{"compound": "orthorhombic BaI2", "space_group": "Pnma", "method": "r2SCAN", "formation energy per atom [eV/atom]": -2.08, "experiment": "formation enthalpy = -602 kJ/mol (298 K)"}
{"compound": "hexagonal RbSc(SeO3)2", "space_group": "P63mc", "method": "rev-vdW-DF2", "formation energy per atom [eV/atom]": -1.85}
{"compound": "ScOs2", "space_group": "P63/mmc", "method": "revPBE+D3", "formation energy per atom [eV/atom]": -0.36}
{"compound": "β-GeS2", "space_group": "P21/c", "method": "r2SCAN+D4", "formation energy per atom [eV/atom]": -0.40, "experiment": "formation enthalpy = -125 kJ/mol (at 298 K, by fluorine bomb calorimetry)"}
{"compound": "PbCl2-type ThS2", "space_group": "Pnma", "method": "MACE-MPA-0 (a learned potential that was trained on PBE), at its own relaxed structure and not DFT's", "formation energy per atom [eV/atom]": -2.00, "experiment": "formation enthalpy = -626.3 kJ/mol (298 K)"}
{"compound": "cubic Laves phase CePt2", "method": "revPBE", "formation energy per atom [eV/atom]": -1.01}
{"compound": "marcasite-type OsAs2", "method": "vdW-DF-cx", "formation energy per atom [eV/atom]": -0.22}
{"compound": "monoclinic Ga4SnS7", "space_group": "Pc", "method": "PBEsol", "formation energy per atom [eV/atom]": -0.66}